compound, space group, case, theory, remark, top zone-centre optical mode [cm^-1], measured
3R-NbS2, -, -0.5% (0001) biaxial strain, HSE06+D3(BJ), without LO-TO splitting, 412, "unstrained NbS2 (3-layer polytype, R3m): highest zone-centre phonon 450 cm⁻¹ (Raman spectroscopy)"
CaWO4, "I41/a, tetragonal", uniaxial strain ε = +3% along [001], SevenNet-l3i5 (machine-learned potential), without LO-TO splitting, 852, "unstrained CaWO4 (scheelite, I41/a): highest zone-centre phonon 912 cm⁻¹ (quoted from earlier observation)"
pyrite-type TiO2, "Pa-3, cubic", -, MACE-MPA-0 (machine-learned potential), without LO-TO splitting, 642, "TiO2 (rutile, P42/mnm): highest zone-centre phonon 826 cm⁻¹ (B2g, highest Raman-active mode)"
PbTi2SnO6, "R3m, rhombohedral", -, MACE-MPA-0+D3(BJ) (machine-learned potential), "doubtful: the cells may differ in a second way, such as a distortion that only some of them made, so their differences needn't come from the stated change; without LO-TO splitting", 778, -